With DFT-PBEsol, we obtain for monoclinic ordered BaZn₀.₅Hg₀.₅O₂ [P2/m] a volume of 23 Å^3/atom.
With optPBE-vdW, we obtain for NbReSTe3 [P3m1] a volume of 25 Å^3/atom.
With PET-OMat-S (machine-learned potential), we obtain for MoNi3 [Pmmm] a volume of 12 Å^3/atom. In experiments on MoNi3 (Pmmn), the volume is 11.90 Å³/atom (diffraction).
With PET-OMat-S (machine-learned potential), we obtain for cubic Cr₃Pd [Pm-3n] a volume of 13 Å^3/atom.
Calculations on monoclinic Ba₂Ag₂Te₂Se [C2/m] with vdW-DF-cx yield a volume of 32 Å^3/atom.
With PET-OMAD-S (machine-learned potential), we obtain for trigonal ordered Ga₀.₂₅Al₀.₇₅As₀.₂₅Sb₀.₇₅ [P3m1] (+2% equibiaxial strain in (10-10)) a volume of 28 Å^3/atom.
With SevenNet-0 (machine-learned potential), we obtain for tetragonal Zr₃Rh₂Cu [P4/mmm] a volume of 18 Å^3/atom.
With PET-OMat-S (machine-learned potential), we obtain for tetragonal CaPt₂Au₄ [I4/mmm] (uniaxial strain ε = +2.4% along [110]) a volume of 19 Å^3/atom.
With PET-OMat-S (machine-learned potential), we obtain for Zr4SnC2Sb [P-6m2] (at 6 GPa) a volume of 17 Å^3/atom.
With PET-OMat-S+D3(BJ) (machine-learned potential), we obtain for monoclinic ordered In₀.₂Ga₀.₂Al₀.₆Sb [Cm] a volume of 30 Å^3/atom.
With vdW-DF, we obtain for monoclinic AlB₂N₃ [C2/m] (pressurized to 1.5 GPa) a volume of 11 Å^3/atom.
Calculations on tetragonal Ir₈Ni [I4/mmm] (uniaxial strain ε = +0.75% along [100]) with GFN1-xTB (tight binding) yield a volume of 15 Å^3/atom.
Calculations on FeCoNi6B4 [Amm2] (at 12 GPa) with PET-OMat-S (machine-learned potential) yield a volume of 8 Å^3/atom.
Calculations on tetragonal Sc₂MnCdC [P4/mmm] with DFT-PBEsol yield a volume of 16 Å^3/atom.
With DFT-PBEsol, we obtain for Pt [R-3m] a volume of 15 Å^3/atom. When Pt (Fm-3m) is measured, the volume is 15.08 Å³/atom (diffraction).
With DFT-PBEsol, we obtain for RuCuZn2 [P4/mmm] a volume of 13 Å^3/atom.